Computed values

tetragonal intermetallic NbRh2Al3 (P4/mmm, tetragonal), +1% biaxial strain in the (001) plane
functional: OFR2
density of electronic states g(E) within roughly 0.2 eV on either side of the Fermi level: 0.390 states/eV per atom
energy difference ΔE with respect to the unstrained lattice: 2.297 meV atom⁻¹
average in-plane normal stress (+ tensile, − compressive): 2.677 GPa

hexagonal ZrMoSe4 (zirconium molybdenum selenide) (P-6m2, hexagonal)
functional: GFN1-xTB (tight binding)
remark: doubtful: it relaxed to a cell whose proportions differ from the given one's by over 8%
bulk modulus B: 45 GPa

tetragonal Ni2VSi3 (nickel vanadium silicide) (P-4m2, tetragonal)
functional: r2SCAN meta-GGA
density of electronic states g(E) within roughly 0.4 eV on either side of the Fermi level: 0.592 states/eV per atom
maximum zone-centre phonon frequency ω_max of the modelled cell: 389.9 1/cm

hexagonal ordered Sc1.5Ga0.5YN3 (P-6m2, hexagonal)
functional: vdW-DF2
reciprocal of the direction-averaged inverse hole effective mass: 0.363 m_0

trigonal Ga5AlP6 (gallium aluminum phosphide) (P3m1, trigonal)
functional: HSE06 hybrid DFT
calculated band gap Eg: 2.27 eV

tetragonal Hf2IrPtCu2Al2 (P-4m2, tetragonal)
functional: TM
density of electronic states g(E) within roughly 0.2 eV on either side of the Fermi level: 0.496 states/eV per atom

tetragonal ZrV2N3 (zirconium vanadium nitride) (P4/nmm, tetragonal)
functional: r2SCAN+SOC
formation energy per atom: -1.31 eV/atom

TiWAl (I4mm)
functional: r2SCAN meta-GGA
ρ0λ within the basal plane: 8.671 10⁻¹⁶ Ω m²
ρλ product along [001]: 32.79 10⁻¹⁶ Ω m²

Ag2ZnSnS2Te2 (Fmm2)
functional: r2SCAN+SOC
remark: doubtful: it includes the strain energy of another functional's geometry
formation energy per atom: -0.33 eV/atom

rhombohedral Ti3N4 (titanium nitride) (R-3m, rhombohedral)
functional: HSE06 hybrid DFT
cell volume per atom: 9.8 Å^3/atom

Sc2InAl2N5 (C2/m)
functional: PET-OMat-S (machine-learned potential)
polycrystalline shear modulus in the Voigt-Reuss-Hill approximation: 128.2 GPa
Hill-averaged Young's modulus: 313.1 GPa
ν (Hill average): 0.221
longitudinal sound velocity vl (polycrystalline): 8.361 km s⁻¹
polycrystalline shear wave velocity: 5.002 km s⁻¹
Debye temperature ΘD from the average sound velocity: 748.8 K

orthorhombic CdPbGeO4 (Pmc21, orthorhombic), +0.8% biaxial strain in the (100) plane
functional: DFT (PBEsol)
cell volume per atom: 14.0 Å^3/atom

monoclinic ordered Ba0.25Sr0.5Ca0.25Se (P2/m, monoclinic), -3% uniaxial strain along [100], other dimensions held
functional: HSE06 hybrid DFT
remark: doubtful: two programs disagree under PBEsol
energy difference ΔE with respect to the unstrained lattice: 7.210 meV atom⁻¹

rhombohedral intermetallic Y2Rh3Zn (R-3m, rhombohedral)
functional: DFT (PBEsol)
room-temperature resistivity: 30.6 micro-ohm cm

Rb2LiBi (Cmcm), +2% biaxial strain in the (001) plane
functional: r2SCAN+SOC
calculated band gap Eg: 0.41 eV

monoclinic ordered Ge0.75Si0.25 (C2/m, monoclinic)
functional: DFT (PBEsol)
remark: without LO-TO splitting
highest-frequency Γ mode without LO–TO splitting: 392 1/cm

Co5SbTe2 (I4/mmm)
functional: DFT-LDA
remark: doubtful: it includes the strain energy of another functional's geometry
formation energy per atom: -0.04 eV/atom

Zr3Ti6C2N (C2/m)
functional: DFT-LDA
density of electronic states g(E) within roughly 0.4 eV on either side of the Fermi level: 0.864 states/eV per atom

rhombohedral Cu4SiP (R-3m, rhombohedral)
functional: PET-OMat-S (machine-learned potential)
single-crystal elastic constant C44: 42.85 GPa
ν (Hill average): 0.339
longitudinal sound velocity vl (polycrystalline): 5.209 km s⁻¹
polycrystalline shear wave velocity: 2.569 km s⁻¹
Debye temperature ΘD from the average sound velocity: 357.2 K

orthorhombic LiGaSi2O6 (C222, orthorhombic)
functional: HSE06 hybrid DFT
cell volume per atom: 13.4 Å^3/atom
experimental value: LiGaSi2O6 (P21/c): volume 10.06 Å³/atom (225 K, diffraction)

monoclinic Si5Se7 (C2/m, monoclinic)
functional: r2SCAN meta-GGA
remark: doubtful: it relaxed to a cell whose proportions differ from the given one's by over 8%
Debye temperature ΘD from the average sound velocity: 236.4 K

4H-Ag, +2% biaxial strain in the (0001) plane, other dimensions held
functional: DFT (PBEsol)
density of electronic states g(E) within roughly 0.2 eV on either side of the Fermi level: 0.279 states/eV per atom
⟨vF⟩: 13.41 10⁵ m/s
average in-plane normal stress (+ tensile, − compressive): 4.692 GPa

orthorhombic TiFeO3 (titanium iron oxide) (Amm2, orthorhombic)
functional: LAK
density of electronic states g(E) within roughly 0.2 eV on either side of the Fermi level: 0.330 states/eV per atom
near-EF spin polarization: -97.68 %
maximum site-projected spin moment: 3.731 μ_B
experimental value: TiFeO3 (ilmenite, R-3): ordered moment 4 μB (for Fe)

SrZnC2O6 (R-3), -0.75% biaxial strain in the (10-10) plane
functional: DFT (PBEsol)
remark: without LO-TO splitting
highest-frequency Γ mode without LO–TO splitting: 1409 1/cm